When Pt<sub>7</sub>Zn (Fm-3m) is calculated with DFT (r2SCAN), the number of 5d electrons per platinum atom in filled states is 9.0, the occupied Pt 5d band center relative to the Fermi level is -3.47 eV, the number of 3d electrons per zinc atom in filled states is 10 and the occupied Zn 3d band center relative to the Fermi level is -7.34 eV. When Ra3Sc2AmO9 (P-3m1) is calculated with DFT (r2SCAN), the magnitude of the Am spin magnetic moment with spin-orbit coupling is 2.95 Bohr magnetons and the total spin magnetic moment with spin-orbit coupling is 2.86 μB per formula unit. When YZn<sub>2</sub> (Fd-3m) is calculated with DFT (r2SCAN), the DOS(E<sub>F</sub>) is 0.52 per eV per atom. When Cs<sub>2</sub>LiAlH<sub>6</sub> (P-3m1) is calculated with DFT (r2SCAN), the m*<sub>DOS</sub> (electrons) is 0.44 m_0, the conduction band effective density of states N<sub>c</sub> at room temperature is 7.4e+18 cm⁻³, the energy of the next conduction band above the lowest one is 1.03 eV, the hole effective mass m<sub>p</sub>* is 1.5 m_0, the hole DOS effective mass is 5.9 m_0 and the valence-band effective DOS at room temperature is 3.6e+20 cm⁻³. When AsP<sub>3</sub> (Cm) is calculated with r²SCAN+rVV10, the V<sub>zz</sub>(As) is -11.7 ×10²¹ V/m², the As-site field-gradient asymmetry parameter is 0.17, the magnitude of e²qQ/h at the As site is 87.8 MHz and the highest As NQR frequency is 44.1 MHz. We ran r²SCAN+U on Sr3FeRhO6 (R-3c) and found that its elastic stiffness constant C<sub>11</sub> is 219 GPa, its elastic stiffness constant C<sub>12</sub> is 83.4 GPa, its elastic stiffness constant C<sub>13</sub> is 67.6 GPa, its elastic stiffness constant C<sub>33</sub> is 267 GPa, its elastic stiffness constant C<sub>44</sub> is 59.6 GPa and its elastic stiffness constant C<sub>14</sub> is 9.7 GPa. When C<sub>16</sub>H<sub>8</sub>Br<sub>6</sub>IS<sub>12</sub> (P-1) is calculated with r²SCAN+rVV10, the C–H nearest-neighbor distance is 1.09 Å, the NN C–C separation is 1.35 Å, the C–S nearest-neighbor distance is 1.73 Å, the C–Br nearest-neighbor distance is 1.86 Å and the I–Br nearest-neighbor distance is 2.72 Å. When La<sub>3</sub>Ir<sub>2</sub>Sn<sub>4</sub> (C2/m) is calculated with DFT (r2SCAN), the imaginary part of the interband dielectric function at 0.5 eV is 42, the imaginary part of the interband dielectric function at 0.75 eV is 33, the imaginary part of the interband dielectric function at 1 eV is 26, the imaginary part of the interband dielectric function at 1.25 eV is 23, the imaginary part of the interband dielectric function at 1.5 eV is 20 and the imaginary part of the interband dielectric function at 2 eV is 16. When Ba<sub>2</sub>Mg<sub>3</sub>Si<sub>4</sub> (C2/m) is calculated with DFT (r2SCAN), the partial DOS of Ba 5d states at E<sub>F</sub> per eV and Ba atom is 0.35 and the partial DOS of Si 3p states at E<sub>F</sub> per eV and Si atom is 0.12. When RuPd<sub>2</sub>Pt<sub>2</sub> (R-3m) is calculated with DFT (r2SCAN), the elastic stiffness constant C<sub>11</sub> is 372 GPa, the elastic stiffness constant C<sub>12</sub> is 195 GPa, the elastic stiffness constant C<sub>13</sub> is 164 GPa, the elastic stiffness constant C<sub>33</sub> is 380 GPa, the elastic stiffness constant C<sub>44</sub> is 56.2 GPa and the elastic stiffness constant C<sub>14</sub> is 15.0 GPa. We ran DFT (r2SCAN) on SrCaZn<sub>2</sub> (Pmc2<sub>1</sub>) and found that its mean atomic volume is 29 A^3/atom. We ran DFT (r2SCAN) on Ag<sub>14</sub>AuSn (Amm2) and found that its ω<sub>p</sub> is 6.27 eV, its Fermi-surface rms average of v<sub>F</sub> is 9.71 ×10⁵ m/s, its λ × ρ<sub>0</sub> is 13.3 ×10⁻¹⁶ Ω m², its ħω_p,min is 6.05 eV, its Drude plasma energy (maximum over directions) is 6.49 eV and its product of bulk resistivity and mean free path (ρ<sub>0λ</sub>) along the optimal axis is 12.5 ×10⁻¹⁶ Ω m². We ran r²SCAN+rVV10 on ScTeBr (Pmmn) and found that its V<sub>zz</sub>(Br) is -12.1 ×10²¹ V/m², its Br-site field-gradient asymmetry parameter is 0.33, its magnitude of e²qQ/h at the Br site is 90.1 MHz and its highest Br NQR frequency is 45.9 MHz. We ran DFT (r2SCAN) on Na5WO6 (C2/m) and found that its ω<sub>p</sub> is 0.34 eV, its Fermi-surface rms average of v<sub>F</sub> is 0.45 ×10⁵ m/s, its λ × ρ<sub>0</sub> is 217 ×10⁻¹⁶ Ω m², its ħω_p,min is 0.22 eV, its Drude plasma energy (maximum over directions) is 0.45 eV and its product of bulk resistivity and mean free path (ρ<sub>0λ</sub>) along the optimal axis is 131 ×10⁻¹⁶ Ω m². We ran DFT (r2SCAN) on BaMg<sub>5</sub>Ga<sub>2</sub> (Immm) and found that its elastic stiffness constant C<sub>11</sub> is 68.9 GPa, its elastic stiffness constant C<sub>12</sub> is 21.5 GPa, its elastic stiffness constant C<sub>13</sub> is 26.8 GPa, its elastic stiffness constant C<sub>22</sub> is 86.4 GPa, its elastic stiffness constant C<sub>23</sub> is 13.4 GPa and its elastic stiffness constant C<sub>33</sub> is 76.0 GPa. We ran r²SCAN+rVV10 on In<sub>2</sub>GeTe (I-42d) and found that its pressure coefficient of the band gap dE_g/dP is 113 meV/GPa, its computed hydrostatic deformation potential of the gap (dE_g/dlnV) is -5.14 eV, its computed direct-gap volume deformation potential a<sub>V</sub> is -5.14 eV and its bulk modulus of elasticity is 45.4 GPa. When EuMnBi<sub>2</sub> (I4/mmm) is calculated with r²SCAN+U, the mean Eu spin moment together with the spin it induces in its surroundings is 7.03 Bohr magnetons and the mean Mn spin moment together with the spin it induces in its surroundings is 4.59 Bohr magnetons. When Fr<sub>2</sub>Pd<sub>3</sub>Po<sub>4</sub> (Fmmm) is calculated with r²SCAN+rVV10, the formation energy from the elements is -0.6 eV per atom. We ran DFT (r2SCAN) on La<sub>2</sub>In<sub>2</sub>Sn (Cmcm) and found that its number of 5d electrons per lanthanum atom in filled states is 2.1, its occupied La 5d band center relative to the Fermi level is -1.58 eV, its number of 4f electrons per lanthanum atom in filled states is 0.1, its occupied La 4f band center relative to the Fermi level is -1.30 eV, its number of 5s electrons per indium atom in filled states is 1.0 and its occupied In 5s band center relative to the Fermi level is -6.09 eV. When Pd<sub>7</sub>Pt<sub>2</sub>In<sub>3</sub> (Fmmm) is calculated with DFT (r2SCAN), the partial DOS of Pd 4d states at E<sub>F</sub> per eV and Pd atom is 0.29, the partial DOS of Pt 5d states at E<sub>F</sub> per eV and Pt atom is 0.64, the partial DOS of In 5s states at E<sub>F</sub> per eV and In atom is 0.067 and the partial DOS of In 5p states at E<sub>F</sub> per eV and In atom is 0.27. When SrIr<sub>2</sub>Zn<sub>9</sub> (I4<sub>1</sub>/amd) is calculated with DFT (r2SCAN), the ω<sub>p</sub> is 3.57 eV, the Fermi-surface rms average of v<sub>F</sub> is 4.80 ×10⁵ m/s, the λ × ρ<sub>0</sub> is 20.1 ×10⁻¹⁶ Ω m², the ħω_p,min is 3.47 eV, the Drude plasma energy (maximum over directions) is 3.76 eV and the product of bulk resistivity and mean free path (ρ<sub>0λ</sub>) along the optimal axis is 18.6 ×10⁻¹⁶ Ω m². We ran DFT (r2SCAN) on La<sub>3</sub>Zn<sub>2</sub>Ge<sub>4</sub> (C2/m) and found that its partial DOS of La 5d states at E<sub>F</sub> per eV and La atom is 0.60, its partial DOS of La 4f states at E<sub>F</sub> per eV and La atom is 0.062, its partial DOS of Zn 3d states at E<sub>F</sub> per eV and Zn atom is 0.010, its partial DOS of Ge 4s states at E<sub>F</sub> per eV and Ge atom is 0.018 and its partial DOS of Ge 4p states at E<sub>F</sub> per eV and Ge atom is 0.17. When LaF<sub>3</sub> (P-3c1) is calculated with DFT (r2SCAN), the elastic stiffness constant C<sub>11</sub> is 180 GPa, the elastic stiffness constant C<sub>12</sub> is 89.5 GPa, the elastic stiffness constant C<sub>13</sub> is 63.2 GPa, the elastic stiffness constant C<sub>33</sub> is 224 GPa, the elastic stiffness constant C<sub>44</sub> is 32.3 GPa and the elastic stiffness constant C<sub>14</sub> is -1.9 GPa. In the lab, LaF3 (P-3c1) shows a C11 of 180 GPa (single crystal, 298 K), a C12 of 88 GPa (Brillouin scattering), a C13 of 59 GPa (Brillouin scattering), a C33 of 222 GPa (single crystal, 298 K) and a C44 of 34 GPa (single crystal, 298 K). When Mg<sub>3</sub>Zn<sub>3</sub>In<sub>8</sub> (Immm) is calculated with DFT (r2SCAN), the mean atomic volume is 23 A^3/atom.